DFT results

When Ca2Pt8Si [Amm2] is calculated with r2SCAN, the E<sub>form</sub> is -0.78 eV/atom. We ran r2SCAN on tetragonal NiPt [I4<sub>1</sub>/amd, no. 141] and found that its E<sub>form</sub> is -0.09 eV/atom. In the lab, NiPt (P4/mmm) shows a formation enthalpy of -19 kJ/mol, or -0.096 eV/atom (298 K, calorimetry). When orthorhombic Sr<sub>4</sub>Ga<sub>3</sub>Ge [Pmm2, no. 25] is calculated with r2SCAN, the E<sub>form</sub> is -0.56 eV/atom. We ran r2SCAN+U+rVV10 on monoclinic AgVCl<sub>5</sub> [C2/c, no. 15] and found that its E<sub>form</sub> is -0.98 eV/atom. When CeCsI$_{6}$K$_{2}$ [#146] is calculated with r2SCAN+U, the E<sub>form</sub> is -1.73 eV/atom. We ran r2SCAN on monoclinic La<sub>8</sub>AuZn<sub>2</sub> [C2/m, no. 12] and found that its E<sub>form</sub> is -0.28 eV/atom. We ran r2SCAN on Ti3RhC [Imma] and found that its E<sub>form</sub> is -0.75 eV/atom. We ran r2SCAN on tetragonal Fe<sub>3</sub>Rh<sub>4</sub>Ga [P4/mmm, no. 123] and found that its E<sub>form</sub> is -0.39 eV/atom. When hexagonal K<sub>6</sub>InTe<sub>4</sub>Cl [P6<sub>3</sub>mc, no. 186] is calculated with r2SCAN+rVV10, the E<sub>form</sub> is -1.34 eV/atom. When tetragonal CsMg<sub>4</sub>SbP<sub>2</sub> [P4/mmm, no. 123] is calculated with r2SCAN+rVV10, the E<sub>form</sub> is -0.71 eV/atom. When K2CaNpTe4 [P2/m] is calculated with r2SCAN+rVV10, the E<sub>form</sub> is -1.44 eV/atom. We ran r2SCAN+rVV10 on 3R-Nb<sub>2</sub>CS<sub>2</sub> and found that its E<sub>form</sub> is -1.05 eV/atom. When trigonal SrPtPoO<sub>6</sub> [P312, no. 149] is calculated with r2SCAN, the E<sub>form</sub> is -1.36 eV/atom. We ran r2SCAN+rVV10 on triclinic C<sub>21</sub>H<sub>15</sub>N<sub>3</sub>O [P-1, no. 2] and found that its E<sub>form</sub> is -0.02 eV/atom. We ran r2SCAN+rVV10 on monoclinic K<sub>2</sub>SmPuTe<sub>4</sub> [P2/m, no. 10] and found that its E<sub>form</sub> is -1.57 eV/atom. We ran r2SCAN on rhombohedral Zr<sub>3</sub>Fe<sub>8</sub>Ga [R3m, no. 160] and found that its E<sub>form</sub> is -0.17 eV/atom. When orthorhombic LaPd<sub>2</sub>CuGa<sub>2</sub> [Cmmm, no. 65] is calculated with r2SCAN, the E<sub>form</sub> is -0.66 eV/atom. When Cl$_{6}$LiNpPb [#163] is calculated with r2SCAN+rVV10, the E<sub>form</sub> is -2.01 eV/atom. When rhombohedral Hf<sub>2</sub>VFe<sub>3</sub> [R-3m, no. 166] is calculated with r2SCAN, the E<sub>form</sub> is -0.20 eV/atom. When CsKRe2O8 [R-3m] is calculated with r2SCAN, the E<sub>form</sub> is -2.03 eV/atom. When monoclinic K<sub>3</sub>Bi<sub>2</sub>ScS<sub>6</sub> [C2/m, no. 12] is calculated with r2SCAN+rVV10, the E<sub>form</sub> is -1.31 eV/atom. When monoclinic Fe<sub>5</sub>Al [C2/m, no. 12] is calculated with r2SCAN, the E<sub>form</sub> is -0.10 eV/atom. When tetragonal In<sub>9</sub>Ga<sub>2</sub>Bi [P4/mmm, no. 123] is calculated with r2SCAN, the E<sub>form</sub> is 0.06 eV/atom. We ran r2SCAN+rVV10 on Ag4Sn2Se5 [R-3m] and found that its E<sub>form</sub> is -0.16 eV/atom.